Calculated properties

ZnSiN<sub>2</sub> in R-3m, no. 166, -0.8% biaxial strain in the (0001) plane by PBEsol on HSE06 bands with spin–orbit coupling -> directionally averaged electron mobility at 300 K 137.9 cm²/Vs, mean μ<sub>e</sub> in the strained plane at 300 K 131.0 cm²/Vs, electron mobility perpendicular to the strained plane at 300 K 151.8 cm²/Vs
kotulskite (PdTe), +1.5% biaxial strain in the (0001) plane, other dimensions held by PBEsol -> phonon-limited basal-plane resistivity at 300 K 26.31 μΩ-cm, c-axis ρ<sub>e</sub>-ph at 300 K 18.52 μΩ-cm, total EPC strength λ 0.676, 300 K electron mean free path 5.190 nm [measured: unstrained PdTe (NiAs-type hexagonal, P63/mmc): resistivity 61.7 μΩ cm (single crystal, 300 K, four-probe resistivity); unstrained PdTe (P63/mmc): electron–phonon coupling constant 0.7 (polycrystal, by McMillan's formula, McMillan formula from Tc and a Debye temperature of 200 K)]
NaTlO2 in R-3m by PBEsol -> a 3.368 Å, c lattice constant 16.48 Å, theoretical density 7.983 g/cc, ⟨d<sub>NN</sub>⟩ 2.344 Å, min. O–1NN distance 2.306 Å, longest center-to-vertex distance in the O coordination polyhedron 2.460 Å [measured: a = 3.35, c = 16.52 Å (α-NaFeO2 type)]
ScTiN<sub>2</sub> in P4/mmm, no. 123, 1 + 1 superlattice by r2SCAN -> electronic density of states near the Fermi level (within about 0.4 eV) 0.281 states/eV per atom
Ti<sub>2</sub>RuC in P6<sub>3</sub>/mmc, no. 194 by MACE-MPA-0 (machine-learned potential) -> ΔE<sub>f</sub> -0.61 eV atom⁻¹
CuAu-ordered GaP<sub>0.5</sub>As<sub>0.5</sub> in P-4m2, no. 115, -2% biaxial strain in the (001) plane by PBEsol -> isotropic aggregate V<sub>S</sub> 3.143 km s⁻¹, elastic Debye temperature θ<sub>D</sub> 378.0 K
δ′-NbN in P63/mmc, +1% biaxial strain in the (0001) plane by PBEsol (remark: without LO-TO splitting) -> highest-frequency Γ mode without LO–TO splitting 652 cm^-1
half-Heusler LuNiSb in F-43m by PBEsol -> G<sub>H</sub> 67.74 GPa, modulus of elasticity (Hill average) 167.9 GPa, C<sub>11</sub> 212.2 GPa, C<sub>12</sub> 55.06 GPa, C<sub>44</sub> 61.33 GPa, Poisson's ratio (Hill) 0.239
SnGe4Pb in I-4m2 by PBEsol -> electronic density of states near the Fermi level (within about 0.2 eV) 0.122 states/eV per atom
beta-CoAl, +2% uniaxial strain along [001], other dimensions held by LDA -> theoretical band gap 0.00 eV [measured: unstrained CoAl (Pm-3m): band gap 0 eV (metallic, no gap)]
Cs2TeI6 in Fm-3m, at 1.5 GPa by PBEsol (remark: without LO-TO splitting) -> highest-frequency Γ mode without LO–TO splitting 172 cm^-1
hexagonal La<sub>2</sub>O<sub>3</sub>, -0.5% uniaxial strain along [11-20] by SCAN -> theoretical band gap 4.22 eV [measured: unstrained La2O3 (P-3m1): band gap 5.4 eV (single crystal, optical absorption edge)]
SrSn<sub>2</sub>Sb<sub>2</sub> in P-3m1, no. 164 by r2SCAN -> electronic density of states near the Fermi level (within about 0.2 eV) 0.495 states/eV per atom
W2Mo in P-3m1 by r2SCAN -> phonon-limited basal-plane resistivity at 300 K 5.247 μΩ-cm, c-axis ρ<sub>e</sub>-ph at 300 K 5.177 μΩ-cm, total EPC strength λ 0.303, 300 K electron mean free path 16.48 nm
RuCuAl2 in P4/mmm by PBEsol -> volume 13.1 Å^3/atom
TaNbN in P4/nmm, no. 129 by PBEsol -> incompressibility 272 GPa
WPtGe2 in Fm-3m by PBEsol -> ΔE<sub>f</sub> 0.10 eV atom⁻¹
Cs<sub>2</sub>ClF in P4/mmm, no. 123 by PBEsol -> elastic Debye temperature θ<sub>D</sub> 146.7 K
HfPdPb in F-43m, no. 216, on the lattice of HfPdSn by HSE06 -> theoretical band gap 0.50 eV
Ru<sub>2</sub>GeHf in P4/mmm, no. 123 by PBEsol -> room-temperature resistivity 26.5 μΩ-cm
MgO in Fm-3m, +1.6% uniaxial strain along [001] by PBE -> direction-averaged hole mass m<sub>h</sub> (harmonic mean) 0.857 m0
B1 MgS by PBEsol (remark: without LO-TO splitting) -> highest-frequency Γ mode without LO–TO splitting 246 cm^-1 [measured: highest zone-centre phonon 240 cm⁻¹ (infrared spectroscopy)]
rocksalt ZrN, +1.2% biaxial strain in the (001) plane by PBEsol -> electronic density of states near the Fermi level (within about 0.2 eV) 0.330 states/eV per atom, average v<sub>F</sub> 10.20 10⁵ m/s, Drude plasma energy ħω_p averaged over directions 8.759 eV, free-carrier plasma energy in the ab plane 8.700 eV, ω<sub>p</sub> ∥ c 8.875 eV, (ρλ)_avg over directions 6.721 10⁻¹⁶ Ω m² [measured: ZrN (Fm-3m): plasma energy 8.07 eV (at room temperature, by spectroscopic ellipsometry, on an epitaxial film), plasma energy 8.08 eV (film, Drude-Lorentz fit to a published dielectric function)]
Al3P2As in P3m1 by GW (G₀W₀@LDA) -> theoretical minimum direct band gap 2.893 eV
cubic GaAs, at 1.5 GPa by HSE06@PBE -> theoretical band gap 1.44 eV [measured: GaAs (F-43m) at ambient pressure: band gap 1.42 eV (300 K, bulk)]
ferroelectric NaNO<sub>2</sub>, +1% biaxial strain in the (010) plane, other dimensions held by HSE06@PBE -> theoretical band gap 4.35 eV [measured: unstrained NaNO2 (Imm2): optical gap 3.14 eV (single crystal, 298 K, approximate, optical absorption edge)]
Li<sub>2</sub>Sn in P6<sub>3</sub>/mmc, no. 194, on the lattice of Ti2Sn by PBE -> theoretical band gap 0.00 eV
cubic Laves phase HfW<sub>2</sub>, -1% uniaxial strain along [111] by PET-OMAD-S (machine-learned potential) -> volume 17.8 Å^3/atom [measured: unstrained HfW2 (Fd-3m): volume 18.08 Å³/atom (diffraction)]
cubic ReO<sub>3</sub> in Pm-3m, no. 221, -2.25% uniaxial strain along [110] by PET-OMAD-S (machine-learned potential) -> volume 13.1 Å^3/atom [measured: unstrained ReO3 (Pm-3m): volume 13.02 Å³/atom (diffraction)]
rocksalt RbBr, at 4.5 GPa by PBEsol -> a 6.417 Å, theoretical density 4.157 g/cc, ⟨d<sub>NN</sub>⟩ 3.208 Å, min. Br–1NN distance 3.208 Å, longest center-to-vertex distance in the Br coordination polyhedron 3.208 Å, ΔV/V -17.70 % [measured: RbBr (Fm-3m) at ambient pressure: a = 6.86 Å, density 3.3 g/cm³ (initial density of shock-compression sample)]
hexagonal WC, +1.5% biaxial strain in the (10-10) plane by r2SCAN -> volume 10.6 Å^3/atom [measured: unstrained WC (P-6m2): volume 10.32 Å³/atom (diffraction)]
ScCuS<sub>2</sub> in P3m1, no. 156, -0.8% uniaxial strain along [0001] by B3LYP -> theoretical minimum direct band gap 2.833 eV [measured: unstrained ScCuS2 (P3m1): smallest direct gap 2.3 eV (optical absorption)]